Computed values

compound; symmetry; theory; volume [Å³/atom]; measured
C1b AuMnSb; -; r2SCAN; 21; volume 21.58 Å³/atom (diffraction)
Tl₂Al₂O₉P₂; P1̄; r2SCAN; 15; -
InSb₂Se; P2₁/m; r²SCAN+rVV10; 29; -
Pd₅Y₂Ge₃; Cmc2₁; r2SCAN; 18; -
InAg₃Mg₅; P6₃/mcm; r2SCAN; 20; -
Np₂BiNa₃Se₆; C2/m; r²SCAN+rVV10; 27; -
VCaSb₂O₈; Cmmm; r²SCAN+U; 12; -
ZnPd₆Fe₂; Fmmm; r2SCAN; 14; -